Calculated properties

With DFT (PBEsol), we obtain for Mg2CaLi [P4/mmm, No. 123] (+3.6% biaxial strain parallel to (001)) a volume of 26 Å3/atom.
With RPBE, we obtain for ordered Ta0.5Nb0.5O2 [P2_1/c, No. 14] a volume of 12 Å3/atom.
Calculations on GaB3N2As2 [Pmm2, No. 25] (at 2 GPa) with PBE0@PBE yield a calculated band gap of 1.6 eV.
Calculations on Pb3SnSe2Te2 [Pm, No. 6] with HSE06@PBE (remark: doubtful: the step to a band edge, which was taken from another method's bands, may not hold here) yield a calculated band gap of 0.7 eV.
Calculations on Cu3Co3Mg2C2 [P-4m2, No. 115] with MACE-MPA-0 (machine-learned potential) yield a stiffness matrix element C44 of 44.23 GPa, a Poisson's ratio (Voigt–Reuss–Hill average) of 0.334, a polycrystalline longitudinal elastic wave velocity vl of 6.068 km/s, an isotropic aggregate VS of 3.029 km/s and a θD^el of 452.2 K.
Calculations on ordered Sc0.25In0.5Al0.25N [P-42m, No. 111] with r2SCAN meta-GGA yield a lowest zone-centre optic mode frequency (negative when imaginary) of 122.2 cm^-1, a direction-averaged optical dielectric constant of 6.051 and a mean long-wavelength refractive index of 2.460.
With DFT-LDA, we obtain for Ru2MoHfN2 [P4mm, No. 99] an enthalpy of formation of 0.0 eV atom⁻¹.
As measured, unstrained Sb2SeTe2 (alloy, R-3m) has a band gap of 0.38 eV (4.2 K, infrared transmission). Calculations on Sb2SeTe2 [R3m, No. 160] (+1% strain along [1-100], no Poisson relaxation) with PBE+D3(BJ) yield a calculated band gap of 0.2 eV.
With GFN1-xTB (tight binding), we obtain for ordered In0.5Al0.25Ga0.25N [P3m1, No. 156] ([11-20] axis strained uniaxially by -1.6%) a ΔE vs. the undeformed cell of 1.213 meV/atom and a stress along the uniaxial loading direction (positive for tension) of -1.636 GPa.
As measured, unstrained IrNb3 (Pm-3n) has a volume of 16.89 Å³/atom (diffraction). With PET-OMAD-S (machine-learned potential), we obtain for A15 IrNb3 (-2.4% biaxial strain parallel to (001)) a volume of 16 Å3/atom.
With PET-OMat-S (machine-learned potential), we obtain for RuCo7 [Cmm2] a bulk modulus of 155 GPa.
In experiments on FeNi (alloy, Fm-3m), the ordered moment is 2.6 μB (for Fe, neutron diffuse scattering). With DFT (PBE), we obtain for L10 FeNi [P4/mmm, No. 123] a DOS at the Fermi level of 0.620 states/eV per atom, an average Fermi velocity of 4.759 10⁵ m/s, a spin polarization around the Fermi energy of -28.86 % and a maximum atom-resolved spin moment of 2.564 Bohr magnetons.
Calculations on Cu3Co2 [R-3m, No. 166] with EAM (force field) yield a bulk modulus of 135 GPa.
With DFT-LDA, we obtain for In3BP2As2 [Pmm2, No. 25] a bulk modulus of 74 GPa.
Calculations on B5P3As2 [R3m, No. 160] with DFT (PBEsol) yield a CBM effective mass of 0.30 m₀.
With DFT (PBEsol), we obtain for a two-dimensional (2D) nanosheet of SnHfSe4 a vacuum work function of 5.9 eV.